DFT results

According to PBEsol, InAlAs<sub>2</sub> (#156) (-3% biaxial strain in the (11-20) plane) (remark: without LO-TO splitting) has a highest Γ-point phonon frequency of 361 cm^-1.

According to HSE06, LuB<sub>12</sub> (#225) (on the lattice of NpB12) has a density of states N(E) averaged over approximately E<sub>F</sub> ± 0.4 eV of 0.064 states/eV per atom.

At the vdW-DF2 level, BaAl<sub>2</sub>TiO<sub>6</sub> (#148) shows a calculated bandgap of 3.06 eV.

According to r2SCAN, Sr<sub>4</sub>CuO<sub>5</sub> (#87) has a maximum local spin moment of 0.598 μ_B.

According to HSE06, NbO<sub>2</sub> (#14) has a calculated bandgap of 1.25 eV. In experiments on NbO2 (I41/a), the band gap is 0.88 eV.

At the r2SCAN+D3(BJ) level, a freestanding sheet of SnGeBi<sub>4</sub>Se<sub>8</sub> (remark: doubtful) shows an electron affinity (EA) of 5.65 eV.

At the r2SCAN level, CuCd<sub>2</sub>GaTe<sub>4</sub> (#31) shows an E<sub>f</sub> of -0.43 eV/atom.

At the MACE-MPA-0 (machine-learned potential) level, RuIrNi<sub>2</sub>Al<sub>4</sub> (#25) shows an E<sub>f</sub> of -0.75 eV/atom.

According to PBEsol+SOC, MnAu<sub>2</sub>Sn (#225) has a density of states N(E) averaged over approximately E<sub>F</sub> ± 0.2 eV of 0.335 states/eV per atom, a maximum local spin moment of 3.895 μ_B and a maximum absolute site-resolved orbital moment m<sub>orb</sub> of 0.014 μ_B.

According to LDA, Kr (#225) (at 4 GPa) has a mean atomic volume of 29.4 Å³/atom.

At the optB88-vdW level, KF<sub>5</sub> (#141) shows a mean atomic volume of 14.8 Å³/atom.

At the rVV10 level, NbReSe<sub>4</sub> (#6) shows a mean atomic volume of 21.6 Å³/atom.

According to HSE06, CdZn2Te3 (P3m1) has a calculated min. direct gap of 1.660 eV.

According to r2SCAN, W5Mn3 (I4/mmm) (on the lattice of Fe5Mn3) has a density of states N(E) averaged over approximately E<sub>F</sub> ± 0.2 eV of 0.739 states/eV per atom, a G<sub>Hill</sub> of 198.9 GPa, a Young's modulus (Voigt–Reuss–Hill average) of 536.1 GPa, an elastic constant C<sub>11</sub> of 853.0 GPa, an elastic constant C<sub>12</sub> of 450.9 GPa and an elastic constant C<sub>13</sub> of 472.0 GPa.

At the TASK level, Ag<sub>2</sub>CaSiS<sub>4</sub> (#31) shows a median ħω of optical transitions of 7.598 eV.

At the PBEsol level, Co2NiAl (Fm-3m) (-1.6% uniaxial strain along [111]) shows a mean atomic volume of 10.8 Å³/atom.

At the PET-MAD-S 1.6 (machine-learned potential) level, HgZn<sub>3</sub>STe<sub>3</sub> (#160) shows a compression modulus of 48 GPa.

At the WC level, Ti<sub>4</sub>NbCo<sub>5</sub> (#123) (at 16 GPa) shows a spin polarization P close to the Fermi level of 7.29 %.

At the HSE06+D3 level, ZrSn<sub>2</sub>S<sub>6</sub> (#163) shows a density of 4.059 g/cm^3, an average nearest-neighbor distance of 2.558 Å, a unit cell dimension a of 6.349 Å and a c-axis lattice parameter of 12.21 Å.

According to GW (G0W0 from r2SCAN), Ba<sub>2</sub>CdSeO<sub>6</sub> (#225) (on the lattice of Ba2MgSeO6) has a calculated min. direct gap of 2.447 eV and a median ħω of optical transitions of 11.28 eV.

At the HSE06 level, YSeH (#187) shows a mean atomic volume of 16.4 Å³/atom.

According to PBEsol, La<sub>2</sub>SiO<sub>5</sub> (#15) (-1.5% biaxial strain in the (001) plane) (remark: without LO-TO splitting) has a highest Γ-point phonon frequency of 932 cm^-1.

At the PET-OMat-S (machine-learned potential) level, Cr<sub>2</sub>NiAu (#123) (-1.2% uniaxial strain along [110]) shows a strain energy per atom of 2.041 meV atom⁻¹ and a stress along the uniaxial loading direction (positive for tension) of -4.391 GPa.

At the N12-SX level, BI<sub>3</sub> (#176) (at 8 GPa) shows a calculated min. direct gap of 2.582 eV.

At the PET-OMAD-S (machine-learned potential) level, khatyrkite (Al<sub>2</sub>Cu) shows a compression modulus of 101 GPa. Measurements on it find a bulk modulus of 117 GPa (powder, equation of state fit).

At the PBEsol level, NiCuSn<sub>2</sub> (#11) shows a unit cell dimension a of 5.071 Å, a lattice parameter b of 3.987 Å, a c-axis lattice parameter of 7.091 Å, a density of 8.903 g/cm^3, an average nearest-neighbor distance of 2.573 Å and a cell angle beta (conventional cell) of 110.6 °.

At the MACE-MPA-0 (machine-learned potential) level, AgAuCdSiS<sub>4</sub> (#82) shows an E<sub>f</sub> of -0.38 eV/atom.

According to r2SCAN, Fe<sub>2</sub>PtPdNi<sub>4</sub> (#25) has a unit cell dimension a of 3.626 Å, a lattice parameter b of 3.670 Å, a c-axis lattice parameter of 7.316 Å, a density of 11.05 g/cm^3 and an average nearest-neighbor distance of 2.521 Å.

At the PET-MAD-S 1.6 (machine-learned potential) level, ScZrN (#187) shows a compression modulus of 122 GPa.

According to r2SCAN, CuHg<sub>2</sub>TlSe<sub>4</sub> (#8) has a mean atomic volume of 27.6 Å³/atom.

According to r2SCAN, Pt<sub>10</sub>PbGe (#47) has a density of states N(E) averaged over approximately E<sub>F</sub> ± 0.4 eV of 0.773 states/eV per atom, a G<sub>Hill</sub> of 40.46 GPa, a Young's modulus (Voigt–Reuss–Hill average) of 114.5 GPa, a Poisson's ratio ν<sub>H</sub> in the Hill approximation of 0.415, a longitudinal sound velocity v<sub>l</sub> (polycrystalline) of 3.777 km/s and a transverse wave speed c<sub>T</sub> in a polycrystalline solid of 1.442 km/s.

At the HSE06 level, MnBiO<sub>4</sub> (#141) (spins up-down-up-down) shows a maximum local spin moment of 1.828 μ_B and an energy relative to the ferromagnetically initialized state of -3.341 meV per Mn atom.